Calculated properties

1. W3MoSe6Te2 [Pmm2], +3.6% shear strain between [010] and [001]: DFT (LDA) theoretical band gap 0.73 eV
2. AlVO4 (aluminium vanadate) [#113]: GW (G0W0@PBEsol) theoretical band gap 2.12 eV
3. rock-salt TiN [Fm-3m], +1.6% uniaxial strain along [111]: DFT (LDA) theoretical band gap 0.00 eV; vs measured: unstrained TiN (rock-salt (B1), Fm-3m): band gap = 0 eV (a metal, no gap)
4. In4SSe2Te3, two-dimensional (2D) nanosheet, with the lattice vectors of Sb4SSe2Te3: HSE06@PBE theoretical band gap 0.84 eV
5. GaAlB2N4 [#8], biaxially strained by +2.4% in the (001) plane: GLLB-SC theoretical band gap 5.81 eV
6. cubic PbTiO3 [Pm-3m], started as Pmmm: BLYP theoretical band gap 1.75 eV
7. HfWS2Se2 [#156], at a pressure of 0.5 GPa: PBE+D3(BJ) theoretical band gap 0.00 eV
8. Ta3Hf5Si8 [Pmm2]: DFT-r2SCAN theoretical band gap 0.00 eV
9. YSc3AlN5 [#8], biaxially strained by -1% in the (010) plane: DFT-PBEsol theoretical band gap 0.20 eV
10. ordered Si0.5Ge0.5 [#8], uniaxial strain ε = -3% along [100]: DFT-PBEsol theoretical band gap 0.00 eV; vs measured: Si0.5Ge0.5 (alloy, amorphous): optical gap = 1.43 eV (film, hydrogenated a-Si,Ge:H, about 50 at.% Ge, magnetron sputtered, Tauc plot)
11. YSc2N3 [#15]: PBE+rVV10L theoretical band gap 0.00 eV
12. SrSnHfZrO6 [#160]: HSE06@PBE theoretical band gap 4.54 eV
13. ordered Mg2Si0.5Ge0.5 [#123]: r2SCAN+D3(BJ) theoretical band gap 0.29 eV
14. Ge3Si3N8 [C2]: PBE+D3 theoretical band gap 3.02 eV
15. ordered Hf0.5Zr0.5I4 [#3]: DFT-PBE theoretical band gap 1.75 eV
16. GaAs (gallium(III) arsenide): DFT-HSE06 theoretical band gap 1.14 eV; vs measured: band gap = 1.4 eV (cubic, 298 K)
17. NbSiC2 [#156], biaxially strained by +1% in the (0001) plane: DFT-PBE theoretical band gap 0.00 eV
18. MgHgZnS3 [#156]: PW91 theoretical band gap 0.92 eV
19. ordered PbGe0.5Sn0.5 [#115]: SCAN theoretical band gap 0.00 eV
20. In2AlP3 [#156], biaxially strained by +1% in the (11-20) plane: GW (G0W0@PBE) theoretical band gap 1.51 eV
21. TaWSe3Te [#156]: DFT-PBEsol theoretical band gap 0.00 eV
22. SnGeTeSe [#8]: DFT-HSE06 theoretical band gap 0.37 eV
23. MgSiP2 (magnesium silicon phosphide) [#122], with the lattice vectors of MgSiAs2: DFT (LDA) theoretical band gap 1.61 eV; vs measured: unstrained MgSiP2 (chalcopyrite, I-42d): band gap = 2.03 eV (298 K, pseudodirect, E perpendicular to c, photoconductivity)
24. InSb (indium(III) antimonide), uniaxial strain ∥ [111]: +2.4%, transverse dimensions constant: DFT-HSE06 theoretical band gap 0.00 eV; vs measured: unstrained InSb (zinc blende, F-43m): band gap = 0.23 eV (literature experimental data extrapolated to 0 K)